First-principles data

[GGA-PBE] Ga4AlN5 (I-4), (100) surface, 3.5 Å film: electron affinity = 4.07 eV
[GGA-PBEsol] Pd (Fm-3m), (110) surface, 12.3 Å film: work function = 4.96 eV; vs experimental value: work function = 5.2 eV ((110) face)